Calculated properties

[PET-MAD-S 1.6+D3(BJ) (machine-learned potential)] AlNaP₂Se₃S₃ (space group #1): bulk modulus = 28 GPa
[TASK] Zn₃CdSe₃Te (space group #8), uniaxially strained by +3% along [001], zero transverse strain: calculated band gap = 1.57 eV
[DFT-PBEsol] CuMnP₄ (space group #10): density of states within about 0.2 eV of the Fermi level = 0.358 states/eV per atom
[DFT-HSE06] HgCdMn₂S₃Se (space group #6), constrained to the Zn₂CdHgS₃Se lattice: mean distance to the nearest neighbour = 2.443 Å, mean distance from the Mn site to its 4 nearest neighbours = 2.432 Å
[DFT-r2SCAN] zinc-blende ZnSe (space group F-43m), +1.12% shear strain between [110] and [001]: mean distance to the nearest neighbour = 2.449 Å, shortest distance from Zn to its first shell of neighbours = 2.449 Å, longest distance from Zn to its first shell of neighbours = 2.457 Å
[DFT-r2SCAN] wurtzite zinc(II) oxide (space group #186), (101̄0)-plane biaxial strain: -2.4% (remark: without LO-TO splitting): top optical phonon = 551 cm-1; vs expt.: unstrained ZnO (P63mc): highest zone-centre phonon 551.7 cm⁻¹ (single crystal, 10 K, inelastic neutron scattering)
[r2SCAN+SOC] Tl₃H₂F (space group #71), under an applied pressure of 1.5 GPa: density of states within about 0.2 eV of the Fermi level = 0.101 states/eV per atom
[optB86b-vdW] Th2SiGeSe2 (space group Immm) (remark: doubtful: it includes the strain energy of another functional's geometry): energy of mixing from ThSiSe and ThGeSe in the I4/mmm structure = 3.325 meV/atom
[DFT-PBEsol] Al₃Cd₂Sr (space group #191): phonon-limited resistivity at 300 K = 17.5 μΩ cm
[DFT-r2SCAN] B₃AlP₂Sb₂ (space group #156): lowest optical phonon at the zone centre (negative if imaginary) = 51.52 cm⁻¹
[DFT-PBEsol] TaHfN (space group #156), constrained to the HfZrN lattice (remark: without LO-TO splitting): top optical phonon = 461 cm-1
[DFT-HSE06] Mg₂SrH₆ (space group #123): volume = 12.7 Å³/atom
[DFT-HSE06] SnOsMn₂ (space group #216), constrained to the Mn₂FeSn lattice (remark: without LO-TO splitting): top optical phonon = 213 cm-1
[DFT-HSE06] GaCd₂CuS₄ (space group #82), constrained to the CuHg₂GaS₄ lattice: calculated smallest direct gap = 1.810 eV
[r2SCAN+rVV10] AlMn₂Ge (space group #107), +2% uniaxial strain parallel to [110]: mean Fermi velocity = 2.061 10⁵ m/s, energy relative to the unstrained cell = 4.263 meV/atom, uniaxial stress, positive in tension = 5.182 GPa
[DFT (LDA)] B₂NP (space group #115) (remark: doubtful: it includes the strain energy of another functional's geometry): energy of formation = -0.62 eV/atom
[PET-OMAD-S (machine-learned potential)] Ag2Cu3Al3 (space group R32) (remark: doubtful: the cell is unstable against strain in DFT): elastic constant C11 = 120.9 GPa, elastic constant C12 = 132.8 GPa, elastic constant C13 = 91.64 GPa, elastic constant C33 = 140.1 GPa, elastic constant C44 = 28.10 GPa
[PET-OMat-S (machine-learned potential)] Pt₃Ti₂ (space group #139): shear modulus (Hill average) = 65.84 GPa, Young's modulus (Hill average) = 176.6 GPa, elastic constant C11 = 270.9 GPa, elastic constant C12 = 110.9 GPa, elastic constant C13 = 154.8 GPa, elastic constant C33 = 299.5 GPa
[DFT-PBEsol] SrAl2Te2Se2 (space group Pnc2): mean distance from Se to its 2 nearest neighbours = 2.419 Å
[DFT-HSE06] CuBe₅ (space group #216) (remark: without LO-TO splitting): top optical phonon = 942 cm-1
[optB86b-vdW] ScAl3AsS3 (space group Immm): density of states within about 0.4 eV of the Fermi level = 0.514 states/eV per atom
[DFT-r2SCAN] KRb3Ag4Se4 (space group I4mm), +3.6% shear strain between [001] and [110] (remark: without LO-TO splitting): top optical phonon = 142 cm-1
[DFT-r2SCAN] 4H-silicon carbide, (0001)-plane biaxial strain: -3.6%: lattice constant a = 2.966 Å, lattice constant c = 10.14 Å, density = 3.447 g/cm³, mean distance to the nearest neighbour = 1.834 Å, shortest distance from C to its first shell of neighbours = 1.833 Å, longest distance from C to its first shell of neighbours = 1.882 Å; vs expt.: unstrained SiC (4H, P63mc): a = 3.081, c = 10.085 Å, density 3.2 g/cm³
[DFT-r2SCAN] Zr6CN5 (space group P-31m), on the lattice of Nb6CN5: mean distance to the nearest neighbour = 2.207 Å, mean distance from the Zr site to its 6 nearest neighbours = 2.213 Å
[DFT-PBEsol] ordered SnS₁.₇₅Se₀.₂₅ (space group #160): lowest optical phonon at the zone centre (negative if imaginary) = 55.06 cm⁻¹
[MACE-MPA-0 (machine-learned potential)] LaYCu2O2Te2 (space group P4mm): bulk modulus = 73 GPa
[DFT-HSE06] SnSi₂ (space group #141), (110)-plane biaxial strain: -0.8%: calculated smallest direct gap = 0.554 eV
[PBE0-1/3+SOC] BiTl₂Ag₃O₆ (space group #12), (100)-plane biaxial strain: +1.6% (remark: without LO-TO splitting): top optical phonon = 558 cm-1
[DFT-HSE06] Pr₂LiO₃H (space group #71): largest spin moment on one atom = 1.897 μB
[DFT-r2SCAN] Zr3Ti3Ge2As (space group P-62m), +2% biaxial strain in the (0001) plane, other dimensions held: lowest optical phonon at the zone centre (negative if imaginary) = 130.4 cm⁻¹
[DFT (LDA)] Ag₃K₃P₂ (space group #166): hole mass (harmonic mean over directions) = 0.431 m_e
[HSEsol] Ni₆Ge₂Si (space group #174) (remark: doubtful: it relaxed to a cell whose proportions differ from the given one's by over 8%): density of states within about 0.2 eV of the Fermi level = 0.187 states/eV per atom